Benchmark for YbH2 (Pnma)

Bulk modulus. Calculations give 59.8 GPa with r²SCAN. Experiment gives 40.2 GPa (powder, compression in methanol-ethanol).

Formation energy. Calculations give -0.709 eV/atom with r²SCAN and -0.568 eV/atom with GGA-PBE. In the lab it is -42.1 kcal/mol, or -0.609 eV/atom (formation enthalpy, 298 K).

Density. Calculations give 9.058 g/cm³ with GGA-PBEsol, 8.69 g/cm³ with GGA-PBE and 8.84 g/cm³ with r²SCAN. In the lab it is 8.09 g/cm³ (orthorhombic).

Volume. Calculations give 11.27 Å³/atom with MACE-MPA-0 (machine-learned potential), 11.15 Å³/atom with GGA-PBE, 10.7 Å³/atom with GGA-PBEsol, 10.76 Å³/atom with MACE-MPA-0+D3(BJ) (machine-learned potential), 10.96 Å³/atom with r²SCAN, 10.29 Å³/atom with PET-OMat-S (machine-learned potential) and 10.91 Å³/atom with rSCAN. In the lab it is 11.84 Å³/atom (diffraction) and 11.78 Å³/atom (diffraction).